DFT results

According to PBEsol, Al2AsP (P-4m2) has an elastic stiffness coefficient c33 of 117.3 GPa, an elastic stiffness coefficient c44 of 55.13 GPa, a Poisson's ratio from the Hill-averaged bulk and shear moduli of 0.273, an empirically predicted hardness H_V of 6.426 GPa, a polycrystalline longitudinal elastic wave velocity v_l of 6.657 km s⁻¹ and a polycrystalline transverse sound velocity of 3.723 km s⁻¹. According to GFN1-xTB (tight binding), wurtzite SiGe (P63mc) (started as wurtzite) has an elastic stiffness coefficient c33 of 150.2 GPa, an elastic stiffness coefficient c44 of 29.82 GPa and a relative total energy (P63mc phase taken as zero) of 9.21 meV per atom. At the PBE level, Sc3AlN4 (R-3m) shows an elastic stiffness coefficient c33 of 452.6 GPa, an elastic stiffness coefficient c44 of 136.2 GPa, a Poisson's ratio from the Hill-averaged bulk and shear moduli of 0.216, a polycrystalline longitudinal elastic wave velocity v_l of 9.761 km s⁻¹, a polycrystalline transverse sound velocity of 5.872 km s⁻¹ and a Debye temperature (elastic) of 876.6 K. According to PBE+D3(BJ), MoS4Ta (P-6m2) has an elastic stiffness coefficient c33 of 68.49 GPa and an elastic stiffness coefficient c44 of 13.67 GPa. At the r2SCAN+D3(BJ)-ATM level, WSSe (P-6m2) shows an elastic stiffness coefficient c33 of 44.41 GPa, an elastic stiffness coefficient c44 of 14.53 GPa and a Poisson's ratio from the Hill-averaged bulk and shear moduli of 0.208. At the PBEsol+U level, Ba2TiZrO6 (P4/mmm) (on the lattice of Ba2HfZrO6) shows an elastic stiffness coefficient c33 of 229.0 GPa, an elastic stiffness coefficient c44 of 91.35 GPa, a Poisson's ratio from the Hill-averaged bulk and shear moduli of 0.215, a polycrystalline longitudinal elastic wave velocity v_l of 6.474 km s⁻¹, a polycrystalline transverse sound velocity of 3.899 km s⁻¹ and a Debye temperature (elastic) of 526.5 K. According to PBE+D3(BJ), NbSSe (P-3m1) (fixed MoSSe cell) has an elastic stiffness coefficient c33 of 47.33 GPa, an elastic stiffness coefficient c44 of 8.29 GPa and a Poisson's ratio from the Hill-averaged bulk and shear moduli of 0.287. At the AM05 level, GaN2Sc (R-3m) shows an elastic stiffness coefficient c33 of 420.6 GPa, an elastic stiffness coefficient c44 of 89.93 GPa, a Poisson's ratio from the Hill-averaged bulk and shear moduli of 0.275, a polycrystalline longitudinal elastic wave velocity v_l of 7.972 km s⁻¹, a polycrystalline transverse sound velocity of 4.442 km s⁻¹ and a Debye temperature (elastic) of 675.3 K. At the rev-vdW-DF2 level, HfSSe (P3m1) shows an elastic stiffness coefficient c33 of 44.70 GPa and an elastic stiffness coefficient c44 of 12.50 GPa. At the LDA level, 4H-Si (P63/mmc) shows an elastic stiffness coefficient c33 of 212.3 GPa, an elastic stiffness coefficient c44 of 54.11 GPa, a Poisson's ratio from the Hill-averaged bulk and shear moduli of 0.227, an empirically predicted hardness H_V of 9.786 GPa, a polycrystalline longitudinal elastic wave velocity v_l of 8.766 km s⁻¹ and a polycrystalline transverse sound velocity of 5.212 km s⁻¹. Measurements on Si (Fd-3m) find a longitudinal speed of sound of 8429 m/s and a transverse speed of sound of 5.84 km/s. Measurements on Si (amorphous) find a Poisson's ratio of 0.22 (298 K). Measurements on Si (cubic, Fd-3m) find a Knoop hardness of 1150 kgf/mm² (298 K). At the rev-vdW-DF2 level, alpha-NaFeO2-type HfN2Sr shows an elastic stiffness coefficient c33 of 353.6 GPa, an elastic stiffness coefficient c44 of 108.8 GPa, a Poisson's ratio from the Hill-averaged bulk and shear moduli of 0.199, a polycrystalline longitudinal elastic wave velocity v_l of 6.110 km s⁻¹, a polycrystalline transverse sound velocity of 3.745 km s⁻¹ and a Debye temperature (elastic) of 507.3 K. According to PBE+D3, wurtzite CdS (P63mc) has an elastic stiffness coefficient c33 of 86.63 GPa, an elastic stiffness coefficient c44 of 12.30 GPa, a Poisson's ratio from the Hill-averaged bulk and shear moduli of 0.384, a polycrystalline longitudinal elastic wave velocity v_l of 4.064 km s⁻¹, a polycrystalline transverse sound velocity of 1.761 km s⁻¹ and a Debye temperature (elastic) of 201.7 K. In the lab, CdS (P63mc) shows a C33 of 91.83 GPa (wurtzite, single crystal, 300 K, adiabatic), a C44 of 15 GPa (greenockite, 298 K), a Poisson's ratio of 0.38 (hexagonal, 293 K, polycrystal average from single-crystal data), a longitudinal speed of sound of 4.25 km/s (single crystal, low temperature, resonant Brillouin scattering), a transverse speed of sound of 1.8 km/s (300 K) and a Debye temperature of 215 K (wurtzite, calorimetric, low-temperature limit). According to LDA, As2Ga3P (I-4m2) has an elastic stiffness coefficient c33 of 124.6 GPa, an elastic stiffness coefficient c44 of 61.57 GPa, a Poisson's ratio from the Hill-averaged bulk and shear moduli of 0.246, an empirically predicted hardness H_V of 7.352 GPa, a polycrystalline longitudinal elastic wave velocity v_l of 5.333 km s⁻¹ and a polycrystalline transverse sound velocity of 3.095 km s⁻¹. According to WC, wurtzite GaAs (P63mc) has an elastic stiffness coefficient c33 of 152.7 GPa, an elastic stiffness coefficient c44 of 33.08 GPa, a Poisson's ratio from the Hill-averaged bulk and shear moduli of 0.258, an empirically predicted hardness H_V of 6.178 GPa, a polycrystalline longitudinal elastic wave velocity v_l of 4.902 km s⁻¹ and a polycrystalline transverse sound velocity of 2.800 km s⁻¹. Measurements on GaAs (F-43m) find a Poisson's ratio of 0.24, a longitudinal speed of sound of 5.2 km/s (293 K) and a transverse speed of sound of 3.35 km/s (single crystal, 300 K, piezoelectrically active shear mode). Measurements on GaAs (zinc blende, F-43m) find a microindentation hardness of 721 kgf/mm² (20 g load, PMT-3 microhardness tester). At the PBE+D3(BJ) level, alpha-quartz SiO2 (P3221) shows an elastic stiffness coefficient c33 of 125.3 GPa, an elastic stiffness coefficient c44 of 58.85 GPa, a Poisson's ratio from the Hill-averaged bulk and shear moduli of 0.160, a polycrystalline longitudinal elastic wave velocity v_l of 6.294 km s⁻¹, a polycrystalline transverse sound velocity of 4.003 km s⁻¹ and a Debye temperature (elastic) of 570.0 K. When it is measured, the C33 is 107 GPa (quartz, single crystal, adiabatic), the C44 is 58.65 GPa (α-quartz, single crystal, 298 K), the Poisson's ratio is 0.08 (quartz, isotropic mean value for mineral), the longitudinal speed of sound is 5900 m/s (quartz), the transverse speed of sound is 4.09 km/s (295 K, Voigt-Reuss-Hill average of measured elastic constants) and the Debye temperature is 560 K (quartz, single crystal, low-temperature limit). According to LDA, wurtzite cadmium selenide (P63mc) has an elastic stiffness coefficient c33 of 90.55 GPa, an elastic stiffness coefficient c44 of 13.27 GPa, a Poisson's ratio from the Hill-averaged bulk and shear moduli of 0.376, a polycrystalline longitudinal elastic wave velocity v_l of 3.674 km s⁻¹, a polycrystalline transverse sound velocity of 1.636 km s⁻¹ and a Debye temperature (elastic) of 182.4 K. In experiments on CdSe (P63mc), the C33 is 83.6 GPa (hexagonal, single crystal, constant electric field), the C44 is 13.17 GPa (hexagonal), the Poisson's ratio is 0.37, the longitudinal speed of sound is 3.86 km/s (single crystal, 300 K, piezoelectrically active mode), the transverse speed of sound is 1.54 km/s (300 K) and the Debye temperature is 182 K.